Computed values

SevenNet-l3i5 (machine-learned potential) run on Rb₂AcYTe₄ in P2/m finished: formation energy = -1.44 eV/atom
r2SCAN run on InBiSb₂O₆ in Pc finished: mean electronic dielectric constant ε_∞ = 4.490, long-wavelength index of refraction (isotropic average) = 2.119
WC run on MgYNO in P4/mmm finished: formation energy = -2.18 eV/atom
GW (G0W0 from HSE06) run on MgZn₃SeTe₃ in R3m finished: calculated band gap = 2.80 eV
HISS+SOC run on γ-TaNO, -1.5% uniaxial strain along [001] finished: calculated lowest direct band-gap energy E_dir = 4.248 eV [measured: unstrained TaNO (C2/m): smallest direct gap = 2.59 eV (powder, optical)]
PET-OMat-S (machine-learned potential) run on c-boron arsenide, -0.8% uniaxial strain along [110] finished: frequency of the lowest Γ-point optical mode (negative values denote imaginary frequencies) = 687.5 1/cm
HSE06 run on Nb₄Mo₃Ru in Pmmm finished: N(E) within ~0.2 eV of E_F = 0.414 states/eV per atom, G_H = 95.00 GPa, aggregate Young's modulus Y (VRH) = 252.1 GPa, Poisson's ratio from the Hill-averaged bulk and shear moduli = 0.327, polycrystalline longitudinal elastic wave velocity v_l = 6.161 km s⁻¹, transverse wave speed c_T in a polycrystalline solid = 3.124 km s⁻¹
SevenNet-l3i5 (machine-learned potential) run on Sc₂C₃N₆ in R3̄c (remark: without LO-TO splitting) finished: highest phonon wavenumber at q = 0 (without LO–TO splitting) = 2317 1/cm
PBEsol run on BeZn₃Te₄ in I4̄2m finished: volume = 26.3 Å³/atom
r²SCAN+D3(BJ) run on RbCsMgBr₂Cl₂ in I4mm finished: hole effective mass (harmonic mean over directions) = 1.933 mₑ
r2SCAN run on Ca₂AuZn₂ in Immm finished: resistivity ρ at 300 K = 18.2 μΩ·cm
PET-OMAD-S (machine-learned potential) run on LuTaGe4 in Amm2 finished: G_H = 57.66 GPa, aggregate Young's modulus Y (VRH) = 146.2 GPa, Poisson's ratio from the Hill-averaged bulk and shear moduli = 0.268, polycrystalline longitudinal elastic wave velocity v_l = 4.236 km s⁻¹, transverse wave speed c_T in a polycrystalline solid = 2.385 km s⁻¹, Debye temperature from elastic wave velocities = 303.4 K
evGW0@r²SCAN run on Cs2SrCaBr6 in Fm-3m finished: calculated lowest direct band-gap energy E_dir = 7.093 eV
HSE06 run on Ac₂Lu₂Te₃S₃ in Cm finished: mass per unit volume = 7.214 g/cm^3, average nearest-neighbour interatomic distance = 2.861 angstrom, lattice parameter along the a axis = 13.43 angstrom, b = 4.182 angstrom, c-axis lattice parameter = 10.52 angstrom, β (conventional cell) = 91.81 deg
LDA run on CaSnS2 in P4/mmm finished: formation energy = -1.55 eV/atom
PET-OMat-S (machine-learned potential) run on VRhGe in F4̄3m finished: frequency of the lowest Γ-point optical mode (negative values denote imaginary frequencies) = 219.5 1/cm, mean phonon thermal conductivity κ_ph at a temperature of 300 K = 25.03 W m-1 K-1, Tr(κ_L)/3 at 300 K with zero isotopic mass variance = 26.02 W m-1 K-1
r²SCAN+D3(BJ) run on Zn₅Cu₄ in I4/mmm finished: volume = 12.3 Å³/atom
rMS-RPBEl run on ZnTe (zinc telluride), +0.5% uniaxial strain along [111] finished: volume = 29.3 Å³/atom [measured: unstrained ZnTe (F-43m): volume = 28.08 Å³/atom (diffraction)]
PET-OMat-S (machine-learned potential) run on Ag₂ZnVTe₄ in I4̄ finished: volume = 30.8 Å³/atom
HSE06 run on Ti₄GaPb in P6̄m2 finished: bulk modulus K = 126 GPa
PBEsol run on LaY₃Ni₄ in Cm finished: polycrystalline longitudinal elastic wave velocity v_l = 4.064 km s⁻¹, transverse wave speed c_T in a polycrystalline solid = 1.915 km s⁻¹, Debye temperature from elastic wave velocities = 237.0 K
PBEsol run on Ga6AlP3As4 in R3m finished: electron effective mass m* = 0.14 mₑ
PET-OMAD-S (machine-learned potential) run on NbIr in P2₁/m finished: formation energy = -0.53 eV/atom
N12-SX run on In₂TaNbO₈ in P2, -0.75% biaxial strain in the (010) plane finished: calculated lowest direct band-gap energy E_dir = 5.345 eV
PET-MAD-S 1.6 (machine-learned potential) run on Cd₃HgS₂Se₂ in R3m, +2% biaxial strain in the (10-10) plane (remark: without LO-TO splitting) finished: highest phonon wavenumber at q = 0 (without LO–TO splitting) = 274 1/cm
HSE06+BSE run on Li₂Ga₂S₃Se in C2 finished: refractive index n at 589 nm with electron-hole interaction = 2.520
r2SCAN run on LaScCuSi₂ in I4̄m2 finished: resistivity ρ at 300 K = 66.8 μΩ·cm
MACE-MPA-0 (machine-learned potential) run on Li₆As₂O₆SeS in R3 (remark: doubtful: it relaxed to a cell whose proportions differ from the given one's by over 8%) finished: elastic tensor component C44 = 10.67 GPa, Poisson's ratio from the Hill-averaged bulk and shear moduli = 0.285, polycrystalline longitudinal elastic wave velocity v_l = 4.292 km s⁻¹, transverse wave speed c_T in a polycrystalline solid = 2.355 km s⁻¹, Debye temperature from elastic wave velocities = 306.6 K
MS-PBEl run on MnFeInGa in Pmmm finished: N(E) within ~0.4 eV of E_F = 0.473 states/eV per atom, spin polarisation of the electronic states near the Fermi level = -4.06 %, maximum atom-resolved spin moment = 3.265 μ_B
MACE-MPA-0 (machine-learned potential) run on CaLaRuCu in Amm2 finished: formation energy = -0.13 eV/atom
LDA run on Ca3Al2S6 in R3 finished: formation energy = -1.66 eV/atom
rSCAN run on Co₂NiSi₆ in P3̄m1 finished: N(E) within ~0.2 eV of E_F = 0.209 states/eV per atom